{"formula": "chalcopyrite AgGaSe2", "sg": "I-42d, tetragonal", "xc": "LDA", "median energy of optical transitions [eV]": 3.585}
{"formula": "SnBi4S7", "sg": "Cm, monoclinic", "xc": "LDA", "remark": "doubtful: it includes the strain energy of another functional's geometry", "formation energy from the elements [eV per atom]": -0.5}
{"formula": "HfSnMnN", "sg": "Cmcm, orthorhombic", "xc": "r²SCAN+rVV10", "volume [A^3/atom]": 17}
{"formula": "La2CoPtC", "sg": "P4/mmm, tetragonal", "case": "lattice parameters set to La2CoAuC values", "xc": "r2SCAN", "density of electronic states g(E) within roughly 0.2 eV on either side of the Fermi level [states/eV per atom]": 0.500, "VRH shear modulus G [GPa]": 34.41, "Hill Young's modulus E_H [GPa]": 92.09, "elastic modulus C11 [GPa]": 158.1, "elastic modulus C12 [GPa]": 66.91, "elastic modulus C13 [GPa]": 34.15}
{"formula": "CuAgCdGeSe2Te2", "sg": "P1", "case": "+1% uniaxial strain along [010]", "xc": "r2SCAN", "maximum first-shell Ag–neighbour separation r_max [Å]": 2.767, "average transverse strain [%]": -0.398}
{"formula": "Li2SiWO6", "sg": "R3, rhombohedral", "xc": "LDA", "remark": "doubtful", "directional harmonic mean hole mass ⟨1/m_h*⟩⁻¹ [mₑ]": 2.412}
{"formula": "Al4SiC4", "sg": "P63mc, hexagonal", "case": "ε_[0001] = -1%, uniaxial", "xc": "HSE06", "unit cell dimension a [Å]": 3.273, "lattice constant c [Å]": 21.46, "density [g/cm³]": 3.071, "average nearest-neighbor distance ⟨d_NN⟩ [Å]": 1.925, "minimum first-shell distance around Al [Å]": 1.894, "maximum first-shell Al–neighbour separation r_max [Å]": 2.144, "expt.": "unstrained Al4SiC4 (hexagonal, P63mc): density 3.03 g/cm³; unstrained Al4SiC4 (8H, P63mc): a = 3.277, c = 21.676 Å (X-ray diffraction)"}
{"formula": "NaAu3HfTe4", "sg": "P-43m, cubic", "xc": "rMS-RPBEl", "directional harmonic mean hole mass ⟨1/m_h*⟩⁻¹ [mₑ]": 0.313}
{"formula": "AlInBi4Se8", "sg": "P2/m", "case": "-2% uniaxial strain along [100]", "xc": "r2SCAN", "density of electronic states g(E) within roughly 0.4 eV on either side of the Fermi level [states/eV per atom]": 0.354, "strain energy per atom [meV atom⁻¹]": 1.259, "uniaxial stress σ (positive in tension) [GPa]": -0.744}
{"formula": "In2AlPAs2", "sg": "P3m1", "xc": "HSE06", "volume [A^3/atom]": 26}
{"formula": "LaFe2Ga", "sg": "P63/mmc", "case": "no spin", "xc": "HSE06", "remark": "doubtful: it includes the strain energy of another functional's geometry", "energy relative to the ferromagnetically initialized state [meV per Fe atom]": 1212}
{"formula": "Gd2O3", "sg": "P63/mmc", "xc": "MACE-MPA-0+D3(BJ) (machine-learned potential)", "VRH shear modulus G [GPa]": 47.90, "Hill Young's modulus E_H [GPa]": 127.2, "elastic modulus C11 [GPa]": 218.6, "elastic modulus C12 [GPa]": 127.6, "elastic modulus C13 [GPa]": 76.17, "elastic modulus C33 [GPa]": 153.3, "expt.": "Gd2O3 (C2/m): shear modulus 58.8 GPa (polycrystal, room-temperature moduli extrapolated linearly to zero porosity); Gd2O3 (phase not stated): Young's modulus 124 GPa (ceramic, containing about 2% Tb, sintered at 1500 C)"}
{"formula": "WNi8", "sg": "I4/mmm", "xc": "r2SCAN", "volume [A^3/atom]": 11}
{"formula": "MgGa2SnO6", "sg": "P-3m1, trigonal", "xc": "HSE06+D3", "computed smallest direct gap [eV]": 2.132, "median energy of optical transitions [eV]": 11.74}
{"formula": "Mn2Rh3Ge", "sg": "P-3m1, trigonal", "case": "under 6 GPa pressure", "xc": "MS-PBEl", "computed electronic band gap [eV]": 0.0}
{"formula": "Sr2IrO4", "sg": "P4/mmm, tetragonal", "case": "under biaxial strain of -2% in the (100) plane", "xc": "HLE16", "magnetic moment per atom [μB per atom]": 0.0, "expt.": "unstrained Sr2IrO4 (I41/acd): saturation moment per atom 0.02 μB (weak ferromagnetic net moment from canted spins)"}
{"formula": "AgCuAl2S4", "sg": "I-42m, tetragonal", "case": "under biaxial strain of +1.5% in the (001) plane", "xc": "vdW-DF", "computed electronic band gap [eV]": 1.6}
{"formula": "Sc2RuCu", "sg": "Fm-3m, cubic", "xc": "vdW-DF3-opt1", "density of electronic states g(E) within roughly 0.2 eV on either side of the Fermi level [states/eV per atom]": 0.543, "mean Fermi velocity ⟨v_F⟩ [10⁵ m/s]": 5.489, "VRH shear modulus G [GPa]": 49.24, "Hill Young's modulus E_H [GPa]": 131.1, "elastic modulus C11 [GPa]": 178.7, "elastic modulus C12 [GPa]": 105.3}
{"formula": "Ba3SrGe2O6", "sg": "P-3m1", "case": "on the lattice of Ba3SrSn2O6", "xc": "r²SCAN+rVV10", "computed electronic band gap [eV]": 2.6}
{"formula": "MnCo2PdNi4", "sg": "P-4m2", "xc": "LDA", "magnetic moment per atom [μB per atom]": 1.0}
{"formula": "Cd2Sn3O8", "sg": "C2/m", "xc": "PBE0", "computed electronic band gap [eV]": 3.6}
{"formula": "C8O4Se2", "sg": "Pnnm", "case": "at 1 GPa", "xc": "LDA", "computed smallest direct gap [eV]": 1.027}
{"formula": "Ca2MnI6", "sg": "R-3, rhombohedral", "xc": "LDA", "remark": "doubtful", "electron effective mass m* [mₑ]": 2.62}
{"formula": "CaMgGa2Al", "sg": "I-4m2", "xc": "optB88-vdW", "density of electronic states g(E) within roughly 0.2 eV on either side of the Fermi level [states/eV per atom]": 0.246}